First-principles data

PBE+D3(BJ) gives ordered MoS0.5Se1.5 (P3m1) a volume of 19.1 Å³ per atom.

DFT-r2SCAN predicts that HgBe3S2Se2 (Pmm2) (+2% biaxial strain in the (010) plane) has a mean electron effective mass of 0.28 electron masses.

DFT-r2SCAN gives In2AuSb3 (Imm2) (on the lattice of In2GaSb3) a calculated band gap of 0.00 eV.

RPBE gives ordered Al0.25In0.75 (Pm-3m) (remark: doubtful) a density of states within about 0.2 eV of the Fermi level of 0.509 states/eV per atom and a mean Fermi velocity of 11.90 10⁵ m/s.

GFN1-xTB (tight binding) predicts that Bi2Te3 (R-3m) has a lowest optical phonon at the zone centre (negative if imaginary) of 46.08 cm⁻¹.

DFT-PBEsol gives Al3AsSb2 (P3m1) a lowest optical phonon at the zone centre (negative if imaginary) of 44.47 cm⁻¹.

DFT-PBEsol predicts that PdTe2 (P-3m1) (at 3 GPa) (remark: without LO-TO splitting) has a highest zone-center phonon frequency of 191 cm⁻¹.

DFT-PBE gives hexagonal CdSe (remark: without LO-TO splitting) a highest zone-center phonon frequency of 175 cm⁻¹.

MS2 predicts that CoNi2Si6 (Immm) has a density of states within about 0.2 eV of the Fermi level of 0.130 states/eV per atom.

PET-MAD-S 1.6 (machine-learned potential) predicts that TaNbC2 (P-6) (at 4 GPa) has a volume of 12.0 Å³ per atom.

DFT-PBEsol predicts that Mg2Cd4Se3Te3 (P3m1) has a formation energy of -0.63 eV per atom.

MACE-MPA-0+D3(BJ) (machine-learned potential) predicts that orthorhombic LaLuO3 (+1% uniaxial strain along [001]) has an energy relative to the unstrained cell of 0.820 meV/atom and a uniaxial stress, positive in tension of 1.842 GPa.

DFT-PBEsol gives GeSnSe4 (Imma) a formation energy of -0.21 eV per atom.

revPBE+D3(BJ) predicts that carobbiite (KF) (+1% uniaxial strain along [001]) has an energy relative to the unstrained cell of 0.353 meV/atom and a uniaxial stress, positive in tension of 0.608 GPa.

MACE-MPA-0 (machine-learned potential) predicts that Nb2W5 (C2/m) has a shear modulus (Hill average) of 120.1 GPa, a Young's modulus (Hill average) of 320.6 GPa, a Poisson's ratio (Hill average) of 0.335, a longitudinal speed of sound in a polycrystal of 5.530 km/s, a transverse speed of sound in a polycrystal of 2.758 km/s and an elastic Debye temperature of 361.1 K.

GFN1-xTB (tight binding) gives In4PAs3 (Pmm2) (+3.6% biaxial strain in the (001) plane) a volume of 28.2 Å³ per atom.

DFT-PBEsol gives ordered ScIn0.5Ga0.5O3 (R3) a static dielectric constant of 17.6.

PBE+D3(BJ) gives Zn6S2Se3Te (Cm) (-3.6% uniaxial strain along [010]) (remark: doubtful) a hole mass (harmonic mean over directions) of 0.455 m_e.

DFT-r2SCAN gives ordered Ge0.75Si0.25 (P-4m2) a volume of 22.1 Å³ per atom.

DFT-PBEsol predicts that Ba2AlTaO6 (P4/mmm) (-1% biaxial strain in the (001) plane) has a volume of 12.7 Å³ per atom.

Measurements on BN (F-43m) find a highest zone-centre phonon of 1056 cm⁻¹ (zinc blende (cubic), Raman scattering). PBE+D4 predicts that BN (F-43m) (remark: without LO-TO splitting) has a highest zone-center phonon frequency of 1046 cm⁻¹.

DFT-PBEsol gives ordered Sc0.4In0.2Al0.4N (I4/mmm) (-2% uniaxial strain along [001]) a volume of 10.4 Å³ per atom.

Experimentally, unstrained MoN (phase not stated) has a band gap of 0 eV (a metal, no gap). DFT-PBEsol predicts that NiAs-type MoN (P63/mmc) (+2.25% biaxial strain in the (0001) plane) has a calculated band gap of 0.00 eV.

mBJ gives Al5B2P7 (Imm2) (+3% biaxial strain in the (001) plane) a hole mass (harmonic mean over directions) of 0.384 m_e.